DFT results

Compound & Symmetry & System & Method & Volume [Å³/atom] & measured \\
\hline
AlN & Fm-3m & - & PBE+D2 & 8.3 & AlN (P63mc): volume = 10.43 Å³/atom (diffraction) \\
rock salt gadolinium nitride & - & +0.5% biaxial strain in the (110) plane & DFT (PBE) & 15.6 & unstrained GdN (Fm-3m): volume = 15.62 Å³/atom (diffraction) \\
tetragonal CoPt$_{2}$NiAl$_{4}$ & I4mm, No. 107 & -2% biaxial strain in the (001) plane & DFT (PBEsol) & 13.0 & - \\
ilmenite lithium niobate & - & -2.4% biaxial strain in the (0001) plane & DFT (PBEsol) & 10.6 & unstrained LiNbO3 (R-3): volume = 11.26 Å³/atom (diffraction) \\
tetragonal ZrC$_{2}$ & I4$_{1}$/amd, No. 141 & - & DFT (PBE) & 16.9 & - \\
trigonal AuCuPdSn & P3m1, No. 156 & - & DFT (PBEsol) & 18.2 & - \\
rhombohedral GaBP$_{2}$ & R3m, No. 160 & - & vdW-DF-C09 & 16.0 & - \\
trigonal ordered Sn$_{0.125}$Si$_{0.375}$Ge$_{0.5}$ & P3m1, No. 156 & -1% biaxial strain in the (11-20) plane & PET-OMat-S (machine-learned potential) & 23.5 & - \\
rock salt lithium bromide & - & at 1 GPa & DFT (PBE) & 20.3 & LiBr (Fm-3m) at ambient pressure: volume = 20.81 Å³/atom (diffraction) \\
NiAuIn & P3m1 & - & revPBE & 17.5 & - \\
cubic lead iron tantalate & Fm$\bar{3}$m, No. 225 & spins alternating (111) planes & DFT (r2SCAN) & 12.8 & - \\
EuGe2-type calcium disilicide & - & -2.25% biaxial strain in the (11-20) plane & DFT (r2SCAN) & 20.9 & unstrained CaSi2 (P-3m1): volume = 22.25 Å³/atom (diffraction) \\